## O3Sr (Aea2, no. 41)
HSE06 results
calculated band gap: 4.50 eV

## CaGaPd2 (Pnma, no. 62)
r2SCAN results
net magnetization: 0.00 μB per atom

## O4PtSn (I4_1md, no. 109)
r2SCAN results
atomic volume: 11.5 Å³/atom

## CaPb3Se4 (Cmmm), (010) surface
r²SCAN+rVV10 results
surface formation energy: 0.41 J/m²

## GeInPt (P4/nmm, no. 129)
r²SCAN+rVV10 results
calculated band gap: 0.00 eV

## Co4MnS8 (F-43m, no. 216)
r2SCAN results
G-modulus: 38 GPa
elastic modulus: 98 GPa

## PSbSr2Zn (Cmc2_1, no. 36)
r2SCAN results
formation enthalpy: -1.07 eV atom⁻¹

## perovskite lanthanum rhodate
DD-r²SCANH with spin-orbit coupling results
calculated band gap: 1.74 eV
measured: band gap 1.35 eV

## CoFe4Sn (P4/mmm, no. 123)
r2SCAN results
formation enthalpy: 0.11 eV atom⁻¹

## berndtite (tin disulfide) (P-3m1, no. 164)
HSE06+D3 results
net magnetization: 0.00 μB per atom

## NbBO4 (I41/amd)
r²SCAN+rVV10 results
formation enthalpy: -2.86 eV atom⁻¹

## Ag4BaTe3 (Cmcm, no. 63), (0 1 1) face
r²SCAN+rVV10 results
remark: perhaps lowered by a distortion
surface formation energy: 0.39 J/m²

## NiO6Si2Zn (C2/c, no. 15)
r²SCAN+U results
K0: 109 GPa

## MnScSi (P-62m, no. 189)
r²SCAN+rVV10 results
largest atom-resolved magnetic moment: 3.36 Bohr magnetons
μ_0M_s: 0.00 T
magnitude of the spin polarization at the Fermi level: 0.00 %
energy gain of the FM state over the most stable alternative spin configuration: -70 meV per magnetic atom

## Ag2CdZn (P4/mmm, no. 123)
r2SCAN results
spin polarization of the current (negative for minority spin): 0.00 %
ωp,min over all directions: 7.86 eV
free-carrier plasma frequency along the direction where it is highest: 8.81 eV
electron mean free path–resistivity product λρ_0: 10.1 10⁻¹⁶ Ω m²
best-axis resistivity scaling figure of merit ρ0 × λ: 9.4 10⁻¹⁶ Ω m²
product of bulk resistivity and mean free path along the least favourable axis: 11.8 10⁻¹⁶ Ω m²

## ilmenite cadmium titanate
r²SCANh results
atomic volume: 11.7 Å³/atom
measured: volume 11.85 Å³/atom (diffraction)